RhCo2Ni [Pmm2, no. 25], under uniaxial strain of -1.2% in the [010] direction / DFT (PBE) / lattice parameter a: 2.605 Å / cell length b: 4.085 Å / lattice constant c: 4.438 Å / mass density: 9.828 g cm⁻³ / mean nearest-neighbour distance: 2.508 Å / minimum first-shell distance around Co: 2.493 Å
Al3Sb2Bi [I-4m2, no. 119] / DFT (PBE) / lattice parameter a: 4.463 Å / lattice constant c: 18.80 Å / mass density: 4.731 g cm⁻³ / mean nearest-neighbour distance: 2.719 Å
ZnSiN2 [R-3m], -3% biaxial strain in the (0001) plane / DFT (PBE) / lattice parameter a: 2.758 Å / lattice constant c: 15.26 Å / mass density: 6.018 g cm⁻³ / mean nearest-neighbour distance: 1.969 Å / minimum first-shell distance around Si: 1.891 Å / distance from Si to its farthest first-shell neighbor: 1.891 Å
NaScO2 [I41/amd], at 3 GPa / DFT (PBEsol) / lattice parameter a: 4.361 Å / lattice constant c: 9.238 Å / mass density: 3.778 g cm⁻³ / mean nearest-neighbour distance: 2.105 Å / minimum first-shell distance around O: 2.076 Å / distance from O to its farthest first-shell neighbor: 2.193 Å
L12 Pd3Sn [Pm-3m] / DFT (PBE) / lattice parameter a: 4.040 Å / mass density: 11.03 g cm⁻³ / mean nearest-neighbour distance: 2.856 Å; vs experimental value: a = 3.967 Å (diffraction)
InGa2P2As [Imm2], +1.2% uniaxial strain along [100] / DFT (PBEsol) / lattice parameter a: 4.027 Å / cell length b: 3.995 Å / lattice constant c: 16.96 Å / mass density: 4.760 g cm⁻³ / mean nearest-neighbour distance: 2.422 Å / minimum first-shell distance around Ga: 2.390 Å
NaCrS2O8 [C2/m, no. 12] / PBE+U / lattice parameter a: 8.140 Å / cell length b: 5.200 Å / lattice constant c: 7.281 Å / conventional-cell β: 90.60 degrees; vs experimental value: a = 7.956, b = 5.112, c = 7.109 Å (on the paper's own axes)
Sc2NbVAl4Sb4 [C222] / DFT (PBEsol) / lattice parameter a: 9.114 Å / cell length b: 9.384 Å / lattice constant c: 5.321 Å / mass density: 6.048 g cm⁻³ / mean nearest-neighbour distance: 2.776 Å
Hf3SnO8 [P-4m2, no. 115], at 6 GPa / r2SCAN meta-GGA / lattice parameter a: 3.536 Å / lattice constant c: 10.34 Å / mass density: 10.05 g cm⁻³ / mean nearest-neighbour distance: 2.035 Å
AgAl [P-6m2, no. 187] / DFT (PBEsol) / lattice parameter a: 2.918 Å / lattice constant c: 4.387 Å / mass density: 6.920 g cm⁻³ / mean nearest-neighbour distance: 2.766 Å
In3P2As [P3m1, no. 156], P3m1 ordered phase, 33% dissimilar pairs / DFT-LDA / lattice parameter a: 4.161 Å / lattice constant c: 20.54 Å / mass density: 5.192 g cm⁻³ / mean nearest-neighbour distance: 2.542 Å
MgZnO2 [R-3m, no. 166], +1.2% biaxial strain parallel to (0001) / DFT (PBEsol) / lattice parameter a: 3.043 Å / lattice constant c: 14.51 Å / mass density: 5.209 g cm⁻³ / mean nearest-neighbour distance: 2.124 Å / minimum first-shell distance around Zn: 2.151 Å / distance from Zn to its farthest first-shell neighbor: 2.151 Å
Sn5Si3 [P3m1], -1.5% biaxial strain in the (0001) plane / DFT (PBEsol) / lattice parameter a: 4.232 Å / lattice constant c: 14.40 Å / mass density: 5.037 g cm⁻³ / mean nearest-neighbour distance: 2.573 Å / minimum first-shell distance around Sn: 2.587 Å / distance from Sn to its farthest first-shell neighbor: 2.818 Å
Ga2Al2P3As [Amm2, no. 38] / DFT (PBE) / lattice parameter a: 3.937 Å / cell length b: 7.871 Å / lattice constant c: 11.11 Å / mass density: 3.484 g cm⁻³ / mean nearest-neighbour distance: 2.394 Å / minimum first-shell distance around Al: 2.375 Å
EuLa4Zn2Bi [I4/mcm, no. 140] / PBE+U / lattice parameter a: 8.641 Å / lattice constant c: 13.56 Å
GeBi4Te7 [P-3m1, no. 164], at 3 GPa / rev-vdW-DF2 / lattice parameter a: 4.303 Å / lattice constant c: 23.32 Å / mass density: 8.000 g cm⁻³ / mean nearest-neighbour distance: 3.041 Å / minimum first-shell distance around Ge: 2.963 Å / distance from Ge to its farthest first-shell neighbor: 2.963 Å; vs experimental value: GeBi4Te7 (P-3m1) at ambient pressure: a = 4.353, c = 23.939 Å (300 K, powder XRD); GeBi4Te7 (hexagonal, P-3m1) at ambient pressure: density = 7.61 g/cm³
InAlAsP [Pmm2, no. 25], -2% biaxial strain parallel to (001) / DFT (PBEsol) / lattice parameter a: 3.985 Å / cell length b: 4.010 Å / lattice constant c: 5.890 Å / mass density: 4.369 g cm⁻³ / mean nearest-neighbour distance: 2.435 Å / minimum first-shell distance around As: 2.445 Å
K4ZnCSe [R3m, no. 160], -3% biaxial strain parallel to (0001) / DFT (PBE) / lattice parameter a: 5.369 Å / lattice constant c: 25.70 Å / mass density: 2.428 g cm⁻³ / mean nearest-neighbour distance: 2.670 Å / minimum first-shell distance around K: 2.864 Å / distance from K to its farthest first-shell neighbor: 4.046 Å
BaGdAuAl3 [Fddd, no. 70] / PBE+U / lattice parameter a: 9.392 Å / cell length b: 15.99 Å / lattice constant c: 16.21 Å
Al3PAs2 [P3m1, no. 156], -2.4% biaxial strain parallel to (0001) / DFT (PBEsol) / lattice parameter a: 3.872 Å / lattice constant c: 9.849 Å / mass density: 3.400 g cm⁻³ / mean nearest-neighbour distance: 2.388 Å / minimum first-shell distance around As: 2.409 Å / distance from As to its farthest first-shell neighbor: 2.452 Å
BaPbZr2O6 [Amm2, no. 38], +1.5% biaxial strain parallel to (001) / DFT (PBEsol) / lattice parameter a: 8.451 Å / cell length b: 5.976 Å / lattice constant c: 5.887 Å / mass density: 6.958 g cm⁻³ / mean nearest-neighbour distance: 2.177 Å / minimum first-shell distance around Zr: 2.051 Å
Ga2AsBi [P-4m2, no. 115] / DFT (PBE) / lattice parameter a: 4.304 Å / lattice constant c: 6.138 Å / mass density: 6.183 g cm⁻³ / mean nearest-neighbour distance: 2.602 Å / minimum first-shell distance around Bi: 2.734 Å / distance from Bi to its farthest first-shell neighbor: 2.734 Å
RuNiCuAl [P4mm, no. 99], under uniaxial strain of +2% in the [001] direction / DFT (PBEsol) / lattice parameter a: 2.892 Å / lattice constant c: 5.780 Å / mass density: 8.596 g cm⁻³ / mean nearest-neighbour distance: 2.476 Å / minimum first-shell distance around Ru: 2.549 Å / distance from Ru to its farthest first-shell neighbor: 2.912 Å
Hg2TeO3 [Pma2, no. 28] / rVV10 / lattice parameter a: 11.52 Å / cell length b: 5.904 Å / lattice constant c: 3.592 Å / mass density: 7.840 g cm⁻³ / mean nearest-neighbour distance: 2.030 Å; vs experimental value: a = 10.576, b = 5.958, c = 3.749 Å (diffraction, on the paper's own axes), density = 8.108 g/cm³ (magnolite, calculated from X-ray cell)
quartz-type GeO2, +1.2% biaxial strain parallel to (0001) / DFT (PBE) / lattice parameter a: 5.149 Å / lattice constant c: 5.731 Å / mass density: 3.961 g cm⁻³ / mean nearest-neighbour distance: 1.766 Å / minimum first-shell distance around O: 1.766 Å / distance from O to its farthest first-shell neighbor: 1.771 Å; vs experimental value: unstrained GeO2 (α-quartz type, P3121): density = 4.2797 g/cm³ (299 K, X-ray density); unstrained GeO2 (α-quartz type, P3221): a = 4.984, c = 5.648 Å
RuCo2NiSi8 [Cmmm], -2% biaxial strain in the (001) plane / DFT (PBEsol) / lattice parameter a: 7.460 Å / cell length b: 10.78 Å / lattice constant c: 3.872 Å / mass density: 5.357 g cm⁻³ / mean nearest-neighbour distance: 2.302 Å / minimum first-shell distance around Co: 2.266 Å
Sb2S [Cmce], at 6 GPa / DFT (PBEsol) / lattice parameter a: 3.662 Å / cell length b: 13.43 Å / lattice constant c: 10.84 Å / mass density: 6.866 g cm⁻³ / mean nearest-neighbour distance: 2.650 Å / minimum first-shell distance around Sb: 2.547 Å
Sc2In2Al3N7 [Cm, no. 8] / DFT (PBEsol) / lattice parameter a: 9.669 Å / cell length b: 4.430 Å / lattice constant c: 6.928 Å / mass density: 5.650 g cm⁻³ / mean nearest-neighbour distance: 2.064 Å / conventional-cell β: 99.09 degrees
ZrTa5C6 [C2/m] / r2SCAN meta-GGA / lattice parameter a: 10.06 Å / cell length b: 4.504 Å / lattice constant c: 6.368 Å / mass density: 12.95 g cm⁻³ / mean nearest-neighbour distance: 2.232 Å / conventional-cell β: 108.4 degrees
MgZn3O4 [Pm, no. 6], +1.5% biaxial strain parallel to (010) / r2SCAN meta-GGA / lattice parameter a: 5.656 Å / cell length b: 3.188 Å / lattice constant c: 10.86 Å / mass density: 4.902 g cm⁻³ / mean nearest-neighbour distance: 1.980 Å / minimum first-shell distance around Mg: 1.965 Å
Cs2FCl [R-3m, no. 166], +1.2% biaxial strain parallel to (0001) / r2SCAN meta-GGA / lattice parameter a: 4.592 Å / lattice constant c: 22.61 Å / mass density: 3.862 g cm⁻³ / mean nearest-neighbour distance: 3.174 Å / minimum first-shell distance around Cl: 3.439 Å / distance from Cl to its farthest first-shell neighbor: 3.439 Å
NaBiS2 [P4/mmm] / DFT (PBE) / lattice parameter a: 4.103 Å / lattice constant c: 5.566 Å / mass density: 5.247 g cm⁻³ / mean nearest-neighbour distance: 2.783 Å / minimum pair distance r_min around Bi sites: 2.783 Å